Calculated properties

Crystal; Symmetry; System; Functional; Remark; Result; experiment
Sn3SrTe4; P4/mmm; mobile electrons; HSE06+SOC; -; "peak thermoelectric power factor per relaxation time at 600 K 65 ×10¹⁰ W/(m K² s); peak thermoelectric power factor per relaxation time at 900 K 140 ×10¹⁰ W/(m K² s)"; -
SnHgBaSe4; Ama2; -; r2SCAN+rVV10; -; "electric field gradient Vzz at Hg -24.5 ×10²¹ V/m²; ηQ(Hg) 0.91"; -
AuPdBa3; C2/m; 197Au Mössbauer effect; r²SCAN; -; "ΔEQ(Au) -0.66 mm/s; electric field gradient Vzz at Au -6.21 ×10²¹ V/m²; ηQ(Au) 0.21"; -
monolayer BiOI supported on VTe2; -; -; r2SCAN+rVV10 with HSE06 band edges; this method failed a lab check: a barrier's change between two contacts, against spectra; n-SBH -0.087 eV; -
Pa2TeCl8; C2/m; -; r2SCAN shifted to the HSE06 gap+SOC; -; α_direct at λ = 589 nm 4.3 per μm; -
Fe2Sb3As; Pm; -; r2SCAN+SOC; -; "magneto-crystalline anisotropy energy density K_MCA 0.36 MJ/m³; magnetocrystalline energy 0.13 meV per magnetic atom"; -
D019 Ir3Mo; -; -; r²SCAN; -; "electric field gradient Vzz at Ir -3.81 ×10²¹ V/m²; ηQ(Ir) 0.36"; -
tsumoite (BiTe); -; p-type carriers; HSE06+SOC; -; "thermoelectric power (TEP) at 900 K with doping of 1e+18 per cubic centimetre -33 μV/K; thermoelectric power (TEP) at 900 K with doping of 1e+19 per cubic centimetre -30 μV/K; thermoelectric power (TEP) at 900 K with doping of 1e+20 per cubic centimetre 1 μV/K"; -
CuAu-ordered AlCuS2; -; -; GW (G₀W₀@r2SCAN); -; calculated band gap 3.0 eV; AlCuS2 (I-42d): band gap 3.49 eV (300 K, optical)
IrSrF6; C2/m; -; r²SCAN; -; "absolute local spin moment on Ir including SOC 0.08 Bohr magnetons; total spin magnetic moment with spin-orbit coupling 0.16 μB per formula unit"; -
SnScBa2O6; Fm-3m; -; r²SCAN; -; bulk modulus divided by modulus of rigidity 2.26; -
FePS; P21/c; mobile electrons; HSE06+SOC; -; "peak thermoelectric power factor per relaxation time at 300 K 7.2 ×10¹⁰ W/(m K² s); peak thermoelectric power factor per relaxation time at 600 K 21 ×10¹⁰ W/(m K² s); peak thermoelectric power factor per relaxation time at 900 K 36 ×10¹⁰ W/(m K² s)"; -